[PBE] zincblende cadmium oxide: E_form = -0.99 eV/atom [experimental value: CdO (fcc, Fm-3m): formation enthalpy = -258.2 kJ/mol (298 K)]
[vdW-DF] (0001) β-tin nitride surface, t_film = 3.5 Å: ionization energy = 6.06 eV [experimental value: Sn3N4 (Fd-3m): ionisation energy = 5.9 eV (film)]
[PBEsol] Pb2AlTaO6 [Fm-3m]: electron effective mass m* = 0.26 m_e
[LDA] (110) FeGa surface [Pm-3m], t_film = 8.1 Å: DOS within ~0.2 eV of EF = 1.059 states/eV per atom, spin polarization near the Fermi level = -39.52 %, maximum atom-resolved spin moment = 2.252 μ_B
[PET-OMat-S (machine-learned potential)] FeNiB [Fmmm], (110) surface, 7.1 Å film: E_surf = 2.35 J/m^2
[r2SCAN] PdNiGe2 [Pmm2] (remark: doubtful: it includes the strain energy of another functional's geometry): E_form = -0.21 eV/atom
[r2SCAN] C2MoTiW [R3m], neutral missing C atom (next to 3 Mo and 3 W), supercell size: 35 atoms: DOS within ~0.4 eV of EF = 0.528 states/eV per atom
[PBEsol] CdPbPt, (110)-oriented film, around 9 angstroms thick, outermost cadmium swapped out for lithium: average distance from each atom to its closest neighbor = 2.715 angstrom, separation of the outermost nuclei along the surface normal = 6.909 angstrom, nearest-neighbour distance from a substitution site to the rest of the slab = 2.721 angstrom
[HSE06] (111) germanium surface, film thickness: 6.7 Å, termination: H: ionization energy = 5.04 eV
[PBE] InGaPAs [I212121], Se substituting for As, 1 in 8: a = 5.884 angstrom, unit cell dimension b = 5.887 angstrom, c = 11.67 angstrom, average of the 4 shortest interatomic distances from the doping site = 2.673 angstrom, volumetric strain based on volume per atom = 1.343 %
[LDA] GeSe2Sn [P21/m], 2D slab, layer count 1: cleavage energy Ecl = 0.43 J/m^2
[revPBE] zinc-blende InP [F-43m], (110) surface, 10.5 Å film (remark: doubtful: it includes the strain energy of another functional's geometry): E_surf = 0.50 J/m^2 [experimental value: surface energy = 0.86 J/m² (single crystal, (110) face, indentation bend fracture)]
[r2SCAN] HfO4V [P21], neutral missing O atom (site 4 of 4), supercell size: 24 atoms: total spin moment ms of the cell = 6 μ_B, maximum atom-resolved spin moment = 1.431 μ_B
[PBE+rVV10L] As2CuNiSr [I-4m2]: DOS within ~0.4 eV of EF = 0.400 states/eV per atom
[PBEsol] (001) indium(I) chloride surface [Cmcm], t_film = 11.3 Å: CBM depth below vacuum = 3.39 eV
[PBE] AlGaO3 [R32], neutral Al on the Ga site, 40-atom supercell, elemental reference states (remark: doubtful: it includes the strain energy of another functional's geometry): formation enthalpy = -3.17 eV